## In16Nb15MoO48 [P1, #1]
r²SCAN+rVV10 results
mean atomic volume: 16.7 A^3/atom

## PbZn16Ge8Si7N32 [P1, #1]
r²SCANh results
mean atomic volume: 11.0 A^3/atom

## double perovskite NaCa2IO6
r²SCAN+rVV10 results
mean atomic volume: 12.4 A^3/atom

## LiCa2FeN2 [P42/mnm, #136]
r²SCAN results
mean atomic volume: 15.7 A^3/atom

## DyCd3 [Cmcm, #63]
r²SCAN results
mean atomic volume: 23.1 A^3/atom

## MgBe3Si4N8 [P1, #1], spin-paired calculation
r²SCAN results
mean atomic volume: 8.9 A^3/atom

## Zn2GeSe4 [I-4, #82]
r²SCAN+rVV10 results
mean atomic volume: 23.4 A^3/atom

## Pr2SeS2 [P-3m1, #164]
r²SCAN+rVV10 results
mean atomic volume: 27.2 A^3/atom

## BaTeS3 [Pnma, #62]
r²SCAN results
mean atomic volume: 29.1 A^3/atom

## YBi2O4Br [P4/mmm]
r²SCAN results
mean atomic volume: 17.4 A^3/atom
observed: volume 17.10 Å³/atom (diffraction)

## HfTa2GeC2 [P63/mmc, #194]
r²SCAN results
mean atomic volume: 13.5 A^3/atom

## ScRhSb [Pnma, #62]
PBEsol results
mean atomic volume: 18.7 A^3/atom

## Y4HfN5 [Immm, #71]
r²SCAN results
mean atomic volume: 13.9 A^3/atom

## K2AuP [Cmcm, #63]
r²SCAN+rVV10 results
mean atomic volume: 27.1 A^3/atom
observed: volume 27.90 Å³/atom (diffraction)

## BiSbTe [P3m1, #156]
r²SCAN+rVV10 results
mean atomic volume: 33.4 A^3/atom

## orthorhombic LaTiO3 [Pnma]
r²SCAN+U results
mean atomic volume: 12.6 A^3/atom
observed: volume 12.52 Å³/atom (diffraction)

## Ca48HfGe7O64 [Fm-3m]
r²SCAN results
mean atomic volume: 13.9 A^3/atom

## HfAuAl [P-6m2]
r²SCAN results
mean atomic volume: 18.0 A^3/atom

## Co3Al4 [R-3m, #166]
r²SCAN results
mean atomic volume: 12.7 A^3/atom

## GeSi7O16 [P3121, #152]
r²SCAN results
mean atomic volume: 12.7 A^3/atom

## Ba8ZrW16O51(TeO3)7 [Cm]
r²SCAN results
mean atomic volume: 14.9 A^3/atom

## Sr24W7MoO48 [P-1, #2]
r²SCANh results
mean atomic volume: 14.2 A^3/atom

## Lu2O3 [Pnma]
r²SCAN results
mean atomic volume: 13.1 A^3/atom
observed: Lu2O3 (I213): volume 13.94 Å³/atom (diffraction)

## PtHf12Sn3O32 [C2, #5]
r²SCAN results
mean atomic volume: 12.1 A^3/atom

## zinc-blende ZnSe [F-43m]
r²SCAN results
mean atomic volume: 22.8 A^3/atom
observed: volume 22.55 Å³/atom (diffraction)

## Hf7N8 [P-1]
r²SCAN results
mean atomic volume: 12.1 A^3/atom

## LaCuZn3 [Cmcm, #63]
r²SCAN+rVV10 results
mean atomic volume: 18.5 A^3/atom

## ZrBeSi [P63/mmc, #194]
PBEsol results
mean atomic volume: 14.2 A^3/atom

## RhGe63 [P-43m, #215]
r²SCAN results
mean atomic volume: 22.8 A^3/atom

## Mg4ZnSe5 [R3m]
r²SCAN+rVV10 results
mean atomic volume: 25.3 A^3/atom

## K4ZnAs2 [R-3m, #166]
r²SCAN results
mean atomic volume: 36.4 A^3/atom
observed: volume 36.67 Å³/atom (293 K, diffraction)

## huntite-type TbGa3(BO3)4
r²SCAN results
mean atomic volume: 9.6 A^3/atom